Crystal  Space group  Case  Method  Result  expt.
Zr6C3N2  C2/m  -  r2SCAN  lattice constant a 5.738 Å; lattice constant b 9.915 Å; lattice constant c 5.702 Å; density 6.646 g/cm³; mean distance to the nearest neighbour 2.248 Å; β of the conventional cell 109.6 °  -
3R-Lu2CCl2  -  -  HSE06+D3  lattice constant a 3.604 Å; lattice constant c 27.63 Å; density 6.937 g/cm³; mean distance to the nearest neighbour 2.551 Å; shortest distance from Cl to its first shell of neighbours 2.703 Å; longest distance from Cl to its first shell of neighbours 2.703 Å  a = 3.602, c = 27.16 Å (3-layer polytype, X-ray diffraction)
tetragonal ordered Hf0.5Zr0.5O2  I41/a  -0.5% biaxial strain in the (001) plane  PBEsol  lattice constant a 5.023 Å; lattice constant c 10.33 Å; density 8.505 g/cm³; mean distance to the nearest neighbour 2.055 Å; shortest distance from Hf to its first shell of neighbours 2.052 Å; longest distance from Hf to its first shell of neighbours 2.052 Å  -
HfV8Mo2W  P3m1  -  r2SCAN  lattice constant a 5.008 Å; lattice constant c 8.074 Å; density 9.105 g/cm³; mean distance to the nearest neighbour 2.605 Å; shortest distance from V to its first shell of neighbours 2.450 Å; longest distance from V to its first shell of neighbours 2.952 Å  -